DFT results

VSe2N3Cl2 (P-1, #2); rev-vdW-DF2; atomic volume 19.3 Å3/atom
TiSn4S2Se8 (P3m1), neutral S-on-Se antisite (site 2 of 8), 60-atom cell, from the pure elements; rVV10 (remark: doubtful: the cells may differ in a second way, such as a distortion that only some of them made, so their differences needn't come from the stated change); formation enthalpy -0.36 eV
Sn2TiO4 (P4_2/mbc, #135), Ca substitutional on Sn (Ca_Sn), substitution level 1/8; vdW-DF-C09 (remark: doubtful: it includes the strain energy of another functional's geometry); ΔE_sub -3.59 eV
PbCdSn2Se4 (Pmmm, #47), neutral Cd-on-Sn antisite (Cd_Sn), 32-atom supercell, elemental reference states; SevenNet-l3i5 (machine-learned potential); formation enthalpy -0.10 eV
rock-salt GaTe (Fm-3m), N substituting for Te, 1 in 16; r2SCAN; density of electronic states g(E) within roughly 0.4 eV on either side of the Fermi level 0.365 states/eV per atom
Fe4IrAl5 (P4/mmm, #123); r2SCAN (remark: doubtful: it relaxed to a cell whose proportions differ from the given one's by over 8%); ΔHf -0.33 eV/atom
Zr4CoPd(1 0 1) slab (P4/mcc, #124), 6.2 Å thin film; r2SCAN+rVV10; E_surf 2.03 J m⁻²
In2Ga3As3Sb2 (Imm2, #44); PBEsol; incompressibility 55 GPa
indium niobate (InNbO4) (C2/m, #12); r2SCAN; atomic volume 14.3 Å3/atom; vs experiment: InNbO4 (P2/c): volume = 11.96 Å³/atom (diffraction)
Mg4YCu2 (R-3m, #166); PBEsol; frequency of the lowest Γ-point optical mode (negative values denote imaginary frequencies) 44.48 cm-1
Sr4HgPb2 (R-3m, #166), K substitutional on Sr (K_Sr) (7-fold site), substitution level 1/16; PBEsol; computed energy gap between occupied and unoccupied states 0.000 eV; computed max. energy gap near EF 0.202 eV
NaLiZnO2 (P3m1, #156), K substitutional on Na (K_Na), substitution level 1/9; r2SCAN; lattice parameter a 3.282 Å; unit-cell parameter c 5.874 Å; average distance from the dopant site to its 9 nearest neighbors 2.619 Å; change in average atomic volume 2.422 %
rhombohedral germanium monotelluride, Mo substitutional on Ge (Mo_Ge), substitution level 1/16; PBEsol; net spin magnetisation per cell 2.023 μB; largest local magnetic moment (spin contribution) 1.570 μB
UCoP2 (P4/nmm, #129); HSE03; density of electronic states g(E) within roughly 0.2 eV on either side of the Fermi level 0.503 states/eV per atom; spin polarization around the Fermi energy 20.27 %; largest local magnetic moment (spin contribution) 1.586 μB
InGaN2 (Cc, #9), Cd substitutional on In (Cd_In) (site 1 of 2), substitution level 1/12; LDA (remark: doubtful); net spin magnetisation per cell 0.446 μB; largest local magnetic moment (spin contribution) 0.104 μB
Fe3Ir (Pmmn, #59); HISS; net magnetic moment μ 2.47 μB/atom
InSn3Te4 (P4/mmm, #123), Ge substitutional on Sn (Ge_Sn) (site 1 of 2), substitution level 1/12; PBEsol; ΔE_sub 0.48 eV
Ag2CuInSe4(1 0 0) slab (I-42m, #121), 10.7 Å thin film; r2SCAN+SOC; WF 5.64 eV
RuRhAl2(1 1 0) slab (Fm-3m, #225), 4.2 Å thin film; HSE06; computed Eg 0.00 eV
WSb2S(0 1 0) slab (C2/m, #12), 6.4 Å thin film; HSE06; density of electronic states g(E) within roughly 0.2 eV on either side of the Fermi level 0.287 states/eV per atom
Ge2O3, neutral Ge vacancy (3-fold site) in a sheet, 30-atom cell; PBEsol (remark: doubtful); electron affinity 2.80 eV
wolframite-type magnesium tungsten oxide (P2/c, #13), Se substitutional on W (Se_W), substitution level 1/8; r2SCAN+rVV10; computed max. energy gap near EF 3.183 eV; computed energy gap between occupied and unoccupied states 3.183 eV; vs experiment: undoped MgWO4 (wolframite, monoclinic, P2/c): band gap = 4.06 eV
Hf3AlN (Cmcm, #63); vdW-DF3-opt2; density of electronic states g(E) within roughly 0.4 eV on either side of the Fermi level 0.523 states/eV per atom
Pt2CuZn (P4/mmm, #123), Cd substitutional on Zn (Cd_Zn), substitution level 1/8; HSE06 (remark: doubtful: the average over energy may be far from the value at the Fermi level itself, and can even change the other way); density of electronic states g(E) within roughly 0.4 eV on either side of the Fermi level 0.288 states/eV per atom
Mg2Y3Au2AgIn (Cm, #8), Pt substitutional on Au (Pt_Au), substitution level 1/6; WC (remark: doubtful: it includes the strain energy of another functional's geometry); ΔE_sub -0.72 eV
RbTlI2 (R-3m), (10-10) surface, 8.7 Å film; optB86b-vdW; computed Eg 2.34 eV
L12 Ni3Sn, Pb substitutional on Sn (Pb_Sn), substitution level 1/8; PBEsol; density of electronic states g(E) within roughly 0.4 eV on either side of the Fermi level 0.858 states/eV per atom
In3Al2P3Sb2 (Cm), N substituting for P (site 3 of 3), 1 in 9; r2SCAN; ΔE_sub 0.72 eV
KGaSe2 (C2/c, #15), As substitutional on Se (As_Se), substitution level 1/16; HSE06; lattice parameter a 8.561 Å; cell length b 10.94 Å; unit-cell parameter c 6.307 Å; average distance from the dopant site to its 2 nearest neighbors 2.456 Å; change in average atomic volume 0.674 %
Mg2CdHgSe4 (I-42m, #121), Te substitutional on Se (Te_Se), substitution level 1/16; r2SCAN; lattice parameter a 6.105 Å; unit-cell parameter c 12.05 Å; average distance from the dopant site to its 4 nearest neighbors 2.771 Å; change in average atomic volume 1.417 %
Nb3Ni (Pm-3n), neutral Nb-on-Ni antisite, 32-atom cell; r2SCAN; average displacement of first-nearest-neighbor atoms away from the defect site 0.049 Å; maximum atomic displacement in the host lattice 0.050 Å
ScTiN (Pnma, #62); PET-OMat-S (machine-learned potential); atomic volume 14.3 Å3/atom